DFT results

When CoPd$_2$Ni$_3$ in Amm2 is calculated with DFT-PBE, the magnetization M is 0.75 μ_B/atom. We ran DFT-PBEsol on a sheet of CoMnBr4 and found that its magnetization M is 1.30 μ_B/atom. When Cr2Te3 in R-3 (+0.5% biaxial strain in the (11-20) plane) is calculated with DFT-PBEsol, the magnetization M is 1.21 μ_B/atom. As measured, unstrained Cr2Te3 (P-31c) has a net moment of 0.8 μB/atom (from magnetisation measurements). When Hf$_4$NiP in P4/mcc is calculated with DFT-PBE, the magnetization M is 0.00 μ_B/atom. We ran DFT-r2SCAN on Mn$_2$SeTe in P$\bar{6}$m2 (biaxial ε$_∥$ = +1.6%, (0001) plane) and found that its magnetization M is 0.00 μ_B/atom. We ran DFT-PBEsol on Mn$_4$GaAlB$_4$ in C2/m ((010) plane strained biaxially by +1.5%, remaining dimensions unchanged) and found that its magnetization M is 0.20 μ_B/atom. When Heusler Ni2MnSn in Fm-3m is calculated with DFT-PBEsol, the magnetization M is 1.00 μ_B/atom. In the lab, it shows a saturation moment per atom of 1.012 μB (saturation magnetisation). We ran DFT-PBEsol on SrBaRhO$_4$ in I4mm (using the SrPbRhO$_4$ cell parameters) (remark: doubtful) and found that its magnetization M is 0.05 μ_B/atom. We ran DFT-r2SCAN on Fe$_2$Co$_5$ in I4/mmm ((001) plane strained biaxially by -1.5%, remaining dimensions unchanged) and found that its magnetization M is 2.05 μ_B/atom. We ran DFT-PBE on Mn$_2$PbBi in Amm2 and found that its magnetization M is 0.00 μ_B/atom. When TiMnSi$_2$ in P2$_1$ (-1% uniaxial deformation along [001]) is calculated with DFT-PBEsol, the magnetization M is 0.12 μ_B/atom. When W$_3$Mn in R$\bar{3}$m is calculated with DFT-PBE, the magnetization M is 0.31 μ_B/atom. We ran DFT-PBE on SRO in I4/mcm (biaxial ε$_∥$ = -1.6%, (001) plane) and found that its magnetization M is 0.37 μ_B/atom. Experimentally, unstrained SrRuO3 (orthorhombic perovskite, Pnma) has a saturation moment per atom of 0.32 μB (single crystal, magnetization). When CsNiP$_3$O$_9$ in R3 is calculated with revTPSS, the magnetization M is 0.14 μ_B/atom. We ran DFT-PBE on MnBi2Se4 in C2/m (-1.5% biaxial strain in the (001) plane) and found that its magnetization M is 0.71 μ_B/atom. When Mn3Pd in P-6m2 is calculated with revPBE (remark: doubtful), the magnetization M is 0.41 μ_B/atom. We ran DFT (LDA) on CoAu$_2$Ag in Pmm2 (biaxial ε$_∥$ = +1%, (001) plane) and found that its magnetization M is 0.44 μ_B/atom. When V$_4$Ni$_4$SnSi$_3$ in P$\bar{4}$3m is calculated with DFT (LDA), the magnetization M is 0.29 μ_B/atom. When Sr2AlFeO6 in P4/mmm is calculated with DFT-r2SCAN, the magnetization M is 0.34 μ_B/atom. We ran DFT (LDA) on CdCl2-type nickel chloride ((0001) plane strained biaxially by -3%, remaining dimensions unchanged) and found that its magnetization M is 0.67 μ_B/atom. When Bi2FeAlO6 in P4/mmm is calculated with DFT-PBE (remark: doubtful), the magnetization M is 0.24 μ_B/atom. When CoNi$_2$Pt in P2/m is calculated with DFT (LDA), the magnetization M is 0.80 μ_B/atom. When HgMnTe$_2$ in P$\bar{3}$m1 (using the CdMnTe$_2$ cell parameters) is calculated with WC, the magnetization M is 0.87 μ_B/atom. We ran DFT (LDA) on CrTaTe4 (chromium tantalum telluride) in P2/m, no. 10 (-2% [010] uniaxial strain) and found that its magnetization M is 0.42 μ_B/atom.